DFT results

compound  symmetry  system  functional  remark  result  experimental value
Pb2OF2  No. 12  -  r2SCAN+rVV10  -  orientationally averaged effective hole mass (harmonic average) 0.770 m_e  -
calcium boride  No. 221  -0.75% uniaxial deformation along [001]  MACE-MPA-0+D3(BJ) (machine-learned potential)  -  atomic volume 9.8 Å3/atom  unstrained CaB6 (Pm-3m): volume 10.17 Å³/atom (diffraction)
Sc2TaNbO8  P2  -  MACE-MPA-0+D3(BJ) (machine-learned potential)  -  bulk modulus K 166 GPa  -
VSnS4  No. 65  -  AM05  -  lowest Γ-point phonon frequency excluding acoustic modes (imaginary reported as negative) -71.48 cm^-1  -
mercury(II) selenide  No. 194  -  PBE+D3(BJ)  -  density of electronic states g(E) within roughly 0.2 eV on either side of the Fermi level 0.316 states/eV per atom; mean carrier speed at the Fermi energy 5.081 10⁵ m/s; E − EZB 139.4 meV atom⁻¹  -
PrV3Cr  No. 57  -  DFT (PBE)  -  length of lattice vector a 14.84 Å; b-axis length 5.305 Å; c 4.680 Å  -
ordered Si0.75Ge0.25O2  No. 5  -  MACE-MPA-0+D3(BJ) (machine-learned potential)  -  formation energy from the elements -2.69 eV atom⁻¹  -
chalcopyrite AgInS2  I-42d  -3% biaxial strain in the (110) plane  DFT (PBEsol)  without LO-TO splitting  highest Γ-point phonon frequency 324 cm^-1  -
ScCu3Se3  No. 148  +3% biaxial strain parallel to (0001), zero out-of-plane strain  PBE0  -  computed band-gap energy 2.55 eV  -
WCo2  I4/mmm  -  r2SCAN meta-GGA  doubtful  net spin moment 0.74 μB/atom  -
filled skutterudite LaFe4P12  -  -  RPBE  -  density of electronic states g(E) within roughly 0.4 eV on either side of the Fermi level 0.307 states/eV per atom  -
vacancy-ordered double perovskite cesium hexachlorotellurate(IV)  No. 225  at a pressure of 3 GPa  r2SCANh  -  computed band-gap energy 3.08 eV  Cs2TeCl6 (Fm-3m) at ambient pressure: optical gap 3.15 eV (powder, 300 K, UV-vis absorption)
GaAlP2  R3m  -3% uniaxial strain along [1-100]  DFT (PBE)  -  atomic volume 20.5 Å3/atom  -
Ga3AlN4  Cm  +1% biaxial strain in the (100) plane  DFT (PBE)  -  CBM effective mass 0.19 m_e  -
CsAgMnO3  No. 63  -  PBE+U  -  formation energy from the elements -1.34 eV atom⁻¹  -
carbon  No. 227  -  PBE+SOC  -  computed band-gap energy 4.14 eV  band gap 5.4 eV (diamond, 300 K)
W2GeSi3  Cm  -  PET-OMAD-S (machine-learned potential)  -  atomic volume 13.8 Å3/atom  -
ordered SnS1.25Se0.75  No. 8  (001) in-plane biaxial strain of -1.5%  PBE0@PBE  -  computed direct band gap 1.865 eV  unstrained SnS1.25Se0.75 (alloy, P-3m1): optical gap 1.71 eV (300 K, piezoreflectance)
Ba2MnS3  No. 174  -  DFT (PBE)  -  net spin moment 0.83 μB/atom  -
WRu  No. 123  -  DFT (PBE)  -  density ρ 15.77 g/cm3; average nearest-neighbor distance 2.757 Å; length of lattice vector a 2.791 Å; c 3.851 Å; average distance from the W site to its 14 nearest neighbors 2.923 Å  -
FeCoF2Cl2  No. 65  -  DFT (PBE)  -  atomic volume 15.8 Å3/atom  -
HfZrTi2O8  C222  -  PW91  -  computed direct band gap 2.235 eV  -
elpasolite caesium silver antimony chloride  -  -3% uniaxial deformation along [001]  DFT (PBE)  -  strain energy 2.372 meV atom⁻¹; uniaxial stress (+ tensile, − compressive) -0.844 GPa  -
SnSiGe2O8  P2/m  +1.12% shear strain between [001] and [010]  rigid-ion Morse (force field)  -  lowest Γ-point phonon frequency excluding acoustic modes (imaginary reported as negative) -118.0 cm^-1  -